Computed values

Formula	Space group	Case	Functional	Remark	Result	experiment
CeAgCuGe2	I-4m2, tetragonal	(001)-plane biaxial strain: -1%	PBE	doubtful	density of states within about 0.2 eV of the Fermi level 1.512 states/eV per atom; spin polarisation near the Fermi level 78.29 %	-
AlPb2NbO6	Pmm2	-	PBE	-	formation energy -2.1 eV per atom	-
face-centered cubic Pd	-	-	r²SCAN	-	density of states within about 0.2 eV of the Fermi level 2.050 states/eV per atom; mean Fermi velocity 2.899 10⁵ m/s	-
GaAlO3	R3, rhombohedral	(0001)-plane biaxial strain: +1%	LAK	-	calculated smallest direct gap 4.922 eV	GaAlO3 (alloy, R-3c): band gap 6.45 eV (film, XPS energy-loss onset)